Q: What does DFT-HSE06 give for orthorhombic copper chromium oxide CuCrO₂ in Cmcm, No. 63?
A: The calculated band gap is 3.27 eV.
When CuCrO2 (R-3m) is measured, the band gap is 3.2 eV.

Task: estimate the DFT-r2SCAN result for Rb2Mg2PSb in P4mm.
Answer: density 3.391 g/cm³, mean distance to the nearest neighbour 3.035 Å, lattice constant a 4.687 Å, lattice constant c 8.298 Å and mean distance from the Rb site to its 13 nearest neighbours 3.827 Å

Q: What does MACE-MPA-0 (machine-learned potential) give for rhombohedral Ga₅N₂As₃ in R3m, No. 160 (P = 3 GPa) (remark: without LO-TO splitting)?
A: The top optical phonon is 568 cm-1.

Q: What does DFT-r2SCAN give for orthorhombic intermetallic ZrTiW in Imma, No. 74?
A: The volume is 18.6 Å³/atom.

Q: What does DFT-r2SCAN give for Fr3YF6 in I4/m (remark: without LO-TO splitting)?
A: The top optical phonon is 461 cm-1.

Q: What does DFT-HSE06 give for CdZn2SeTe2 in I-4m2?
A: The mean electron mass is 0.11 m_e.

Q: What does DFT-PBEsol give for monoclinic Hg₂Li₂Fr₂Te₃Se in C2, No. 5 (remark: doubtful)?
A: The mean electronic relative permittivity is 7.812 and the long-wavelength refractive index (mean over directions) is 2.795.

Task: estimate the optB86b-vdW result for tetragonal silver nickel phosphide AgNiP in P4/nmm, No. 129.
Answer: energy of formation -0.14 eV/atom

Task: estimate the LAK result for cubic intermetallic WNi₃ in Pm3̄n, No. 223.
Answer: density of states within about 0.2 eV of the Fermi level 0.242 states/eV per atom

Task: estimate the G0W0+BSE result for tetragonal Cd₂InTlF₄Cl₂ in I4mm, No. 107 (P = 4 GPa).
Answer: refractive index at 589 nm with excitons 1.925

Task: estimate the DFT-PBEsol result for cubic H₄PF in P4̄3m, No. 215.
Answer: volume 8.4 Å³/atom

Q: What does DFT (LDA) give for tetragonal scandium ruthenium silicide Sc₃Ru₂Si in P4/mmm, No. 123?
A: The density of states within about 0.2 eV of the Fermi level is 0.380 states/eV per atom.

Q: What does TPSS give for HfRuFe4 in F-43m (remark: doubtful: it includes the strain energy of another functional's geometry)?
A: The energy of formation is -0.13 eV/atom.

Task: estimate the DFT-PBEsol result for tetragonal magnesium calcium rhodium germanide MgCaRh₂Ge₂ in P4mm, No. 99.
Answer: lowest optical phonon at the zone centre (negative if imaginary) 130.2 cm⁻¹, resistivity from phonons at 300 K (in the basal plane) 37.38 μΩ cm, resistivity from phonons at 300 K (along c) 37.92 μΩ cm, electron-phonon coupling constant λ 0.436 and electrons' mean free path at 300 K 5.515 nm

Q: What does DFT-r2SCAN give for tetragonal intermetallic Ti₄WIr₃ in I4/mmm, No. 139?
A: The resistivity from phonons at 300 K (in the basal plane) is 27.39 μΩ cm, the resistivity from phonons at 300 K (along c) is 49.97 μΩ cm, the electron-phonon coupling constant λ is 0.449 and the electrons' mean free path at 300 K is 5.234 nm.

Task: estimate the DFT-r2SCAN result for trigonal magnesium cadmium mercury telluride Mg₂Cd₃HgTe₆ in P3m1, No. 156.
Answer: lattice constant a 4.623 Å, lattice constant c 22.56 Å, density 5.377 g/cm³ and mean distance to the nearest neighbour 2.820 Å

Q: What does DFT-r2SCAN give for tetragonal strontium nickel arsenide SrNi₂As₂ in I4/mmm, No. 139 (ε_biax = -1.5% in the (100) plane)?
A: The density of states within about 0.2 eV of the Fermi level is 0.610 states/eV per atom, the energy relative to the unstrained cell is 3.382 meV/atom and the mean in-plane stress, positive in tension is -2.214 GPa.

Q: What does DFT-PBEsol give for CrVO4-type VInO₄ (remark: without LO-TO splitting)?
A: The top optical phonon is 929 cm-1.
When it is measured, the highest zone-centre phonon is 918 cm⁻¹ (Raman).

Task: estimate the DFT-PBEsol result for β-ZrBaP₂O₈.
Answer: lowest optical phonon at the zone centre (negative if imaginary) -45.47 cm⁻¹

Q: What does DFT-PBEsol give for tetragonal molybdenum ruthenium silicide MoRu₂Si in P4/mmm, No. 123?
A: The bulk modulus is 298 GPa.

Task: estimate the HISS result for monoclinic intermetallic Ba₄PtPd in C2/m, No. 12.
Answer: density of states within about 0.2 eV of the Fermi level 0.438 states/eV per atom

Q: What does SevenNet-l3i5 (machine-learned potential) give for In7P6Sb in R3m?
A: The volume is 27.7 Å³/atom.

Task: estimate the vdW-DF-cx result for orthorhombic SrO₄Cl₂ in Ccce, No. 68 (remark: doubtful: it relaxed to a cell whose proportions differ from the given one's by over 8%).
Answer: lowest optical phonon at the zone centre (negative if imaginary) 84.50 cm⁻¹

Task: estimate the r2SCAN+rVV10 result for RhAgTe4 in P2/m.
Answer: volume 26.2 Å³/atom